Task: estimate the DFT-r2SCAN result for O3 Sr1 Zn2 (Pmn21).
Answer: atomic volume 14 Å^3/atom

Q: What does r2SCAN+U give for Cr1 O7 P2 Tl1 (P21/c)?
A: The atomic volume is 13 Å^3/atom.
In experiments on it, the volume is 13.25 Å³/atom (diffraction).

Task: estimate the r2SCAN+rVV10 result for K1 La1 S2 (R-3m).
Answer: atomic volume 29 Å^3/atom
Experimentally, it has a volume of 28.79 Å³/atom (300 K, diffraction).

Task: estimate the DFT-r2SCAN result for zinc-blende BeS (F-43m).
Answer: atomic volume 14 Å^3/atom

Task: estimate the DFT-r2SCAN result for Li2 Ni5 Si1 (Pbam).
Answer: atomic volume 10 Å^3/atom

Task: estimate the DFT-r2SCAN result for B3 Ni7 (P63mc).
Answer: atomic volume 9 Å^3/atom

Q: What does DFT-r2SCAN give for Pd2 Sb1 Te1 (P-6m2)?
A: The atomic volume is 21 Å^3/atom.

Task: estimate the r2SCAN+U result for Co1 O8 P2 Sn1 (P21/m).
Answer: atomic volume 12 Å^3/atom

Task: estimate the HSEsol result for Cd1 Te3 Zn2 (Imm2).
Answer: atomic volume 30 Å^3/atom

Task: estimate the r2SCANh result for ilmenite-type CuVO3 (R-3).
Answer: atomic volume 10 Å^3/atom

Q: What does DFT-r2SCAN give for F13 Na5 Zr2 (C2/m)?
A: The atomic volume is 13 Å^3/atom.
Measurements on it find a volume of 13.34 Å³/atom (diffraction).

Task: estimate the DFT-r2SCAN result for Hg3 Mg1 Se4 (P-43m).
Answer: atomic volume 29 Å^3/atom

Q: What does HSEsol give for Zn3BeTe4 (P-43m)?
A: The atomic volume is 26 Å^3/atom.

Q: What does optB86b-vdW give for Ge1 Te4 Zr1 (Cmc21)?
A: The atomic volume is 30 Å^3/atom.
As measured, it has a volume of 29.04 Å³/atom (150 K, diffraction).

Q: What does DFT-r2SCAN give for C1 In1 Lu2 (P63/mmc)?
A: The atomic volume is 21 Å^3/atom.

Q: What does r2SCAN+rVV10 give for FeSi-type RuSi?
A: The atomic volume is 13 Å^3/atom.

Task: estimate the DFT-r2SCAN result for Nb7 O21 Sr6 (R-3).
Answer: atomic volume 13 Å^3/atom

Q: What does r2SCAN+D4 give for Al1 Ge1 Te3 (R-3)?
A: The atomic volume is 30 Å^3/atom.

Q: What does DFT-r2SCAN give for Ag1 O6 V2 (P-1)?
A: The atomic volume is 12 Å^3/atom.

Q: What does DFT-r2SCAN give for Ni4 Si1 Zn3 (P4/mmm)?
A: The atomic volume is 11 Å^3/atom.

Task: estimate the r2SCANh result for defect chalcopyrite HgGa2S4 (I-4).
Answer: atomic volume 23 Å^3/atom
In the lab, HgGa2S4 (I-4) shows a volume of 22.21 Å³/atom (diffraction).

Task: estimate the DFT-r2SCAN result for ZrCuSiAs (P4/nmm).
Answer: atomic volume 16 Å^3/atom

Q: What does DFT-r2SCAN give for NaNiIO6 (P312)?
A: The atomic volume is 12 Å^3/atom.

Q: What does r2SCAN+rVV10 give for GeS (Cmcm)?
A: The atomic volume is 24 Å^3/atom.
Measurements on GeS (Pnma) find a volume of 20.54 Å³/atom (diffraction).